tetragonal Nb5Ga3 [#140]; r2SCANh; enthalpy of formation: -0.46 eV/atom; vs measured: formation enthalpy = -212 kJ/mol (powder, high-temperature direct synthesis calorimetry)